DFT results

CuPt-ordered GaAlAs2 [R3m]; GFN1-xTB (tight binding); atomic volume 23 Å^3/atom
TiSiO4 [F-43m]; PBE; atomic volume 21 Å^3/atom
GaAl4P5 [I-4m2]; PET-MAD-S 1.6 (machine-learned potential); atomic volume 20 Å^3/atom
W [Im-3m]; PBE; atomic volume 16 Å^3/atom; vs experiment: volume 15.85 Å³/atom (298 K, diffraction)
TiO2 [P3121], +0.75% uniaxial strain along [0001]; Buckingham (force field); atomic volume 21 Å^3/atom; vs experiment: unstrained TiO2 (P42/mnm): volume 10.38 Å³/atom (diffraction)
Ru [Im-3m]; r²SCAN; atomic volume 14 Å^3/atom; vs experiment: Ru (P63/mmc): volume 13.55 Å³/atom (diffraction)
TiNbGa2 [Pmmm], -1.5% biaxial strain in the (001) plane; LDA; atomic volume 15 Å^3/atom
rock-salt NiO; r²SCAN (remark: not the ground state); atomic volume 9 Å^3/atom; vs experiment: volume 9.12 Å³/atom (diffraction)